Simulation summary

Q: What does PW91 give for Al2PAs (P-4m2) (P-4m2 order with 67% unlike pairs)?
A: The volume is 22.1 Å³/atom.

Task: estimate the PBE result for SnReS4 (Imma).
Answer: volume 23.1 Å³/atom

Task: estimate the PBE result for V4GeS8 (F-43m, #216).
Answer: volume 17.6 Å³/atom

Task: estimate the PBE result for cubic molybdenum(VI) oxide (remark: doubtful).
Answer: volume 13.9 Å³/atom
Measurements on MoO3 (Pnma) find a volume of 12.69 Å³/atom (diffraction).

Task: estimate the PBE result for MgSnAl4O8 (F-43m, #216).
Answer: volume 10.8 Å³/atom

Task: estimate the LAK result for Sn2ZrHfO6 (Pmm2, #25).
Answer: volume 14.7 Å³/atom

Q: What does PET-MAD-S 1.6 (machine-learned potential) give for Hg6ZnS7 (I-4m2) (at 2 GPa)?
A: The volume is 24.3 Å³/atom.

Task: estimate the PBE+SOC result for L12 lanthanum tristannide.
Answer: volume 27.9 Å³/atom
Measurements on it find a volume of 27.34 Å³/atom (diffraction).

Task: estimate the r2SCAN result for zinc-blende SiGe (F-43m, #216).
Answer: volume 21.5 Å³/atom

Task: estimate the PBEsol result for Pb3SnTi2O9 (P4mm) (-1% biaxial strain in the (001) plane).
Answer: volume 13.0 Å³/atom

Task: estimate the SevenNet-0 (machine-learned potential) result for Zn2SnGeO6 (R3, #146).
Answer: volume 10.8 Å³/atom

Q: What does r2SCAN give for selenium (Pm-3m, #221)?
A: The volume is 22.2 Å³/atom.
In the lab, Se (P21/c) shows a volume of 29.25 Å³/atom (150 K, diffraction).

Q: What does MACE-MPA-0 (machine-learned potential) give for Hg2SeTe (R3m, #160) (under 6 GPa)?
A: The volume is 30.1 Å³/atom.

Q: What does PBE give for Ta2Nb2CN3 (Cm)?
A: The volume is 11.0 Å³/atom.

Task: estimate the PBE result for Ga2AlN3 (Imm2).
Answer: volume 11.4 Å³/atom

Q: What does PET-OMAD-S (machine-learned potential) give for PtPd2NiSi4 (Pm) (+2% uniaxial strain along [010])?
A: The volume is 14.0 Å³/atom.

Task: estimate the PBE result for ScHF2 (P4/mmm, #123).
Answer: volume 15.9 Å³/atom

Q: What does PBE give for La4Se3S2O2 (Amm2, #38) (under 0.5 GPa)?
A: The volume is 25.5 Å³/atom.

Task: estimate the PBE+D3(BJ) result for AlPN2 (P-6m2, #187).
Answer: volume 12.2 Å³/atom

Task: estimate the MACE-MPA-0 (machine-learned potential) result for SrCaHfTiO6 (I-4, #82).
Answer: volume 12.7 Å³/atom

Q: What does SevenNet-0 (machine-learned potential) give for LaCo2B2 (I4/mmm, #139) (biaxially strained by +1.6% in the (001) plane)?
A: The volume is 13.4 Å³/atom.

Q: What does PBEsol give for Ba3Zr2HfO9 (P4/mmm, #123)?
A: The volume is 14.5 Å³/atom.

Task: estimate the rev-vdW-DF2 result for MnPS3 (C2/m) (+2.25% uniaxial strain along [010]).
Answer: volume 20.2 Å³/atom

Q: What does PET-OMAD-S (machine-learned potential) give for MgZnO2 (R-3m, #166)?
A: The volume is 9.5 Å³/atom.

Task: estimate the PBE result for tungsten digermanide (I4/mmm, #139) (biaxially strained by -0.5% in the (100) plane).
Answer: volume 15.3 Å³/atom

Q: What does PBEsol give for AgCuSnBi (P3m1, #156)?
A: The volume is 21.7 Å³/atom.

Q: What does PBE give for lanthanum yttrium oxide (P3m1, #156)?
A: The volume is 15.3 Å³/atom.

Q: What does PBE+D4 give for β-SbO2 (C2/c)?
A: The volume is 13.2 Å³/atom.
As measured, it has a volume of 12.66 Å³/atom (diffraction).

Q: What does Stillinger-Weber (force field) give for wurtzite CdTe (P63mc)?
A: The volume is 34.0 Å³/atom.
Measurements on CdTe (F-43m) find a volume of 34.01 Å³/atom (diffraction).

Task: estimate the MACE-MPA-0 (machine-learned potential) result for MnFePtPd (P4mm, #99) (remark: not the ground state).
Answer: volume 14.6 Å³/atom

Q: What does SevenNet-l3i5+D3(BJ) (machine-learned potential) give for MgZn4O5 (R3m, #160)?
A: The volume is 12.1 Å³/atom.

Q: What does r2SCAN give for GaAl4PAs4 (R3m, #160) (biaxially strained by +1% in the (0001) plane)?
A: The volume is 22.7 Å³/atom.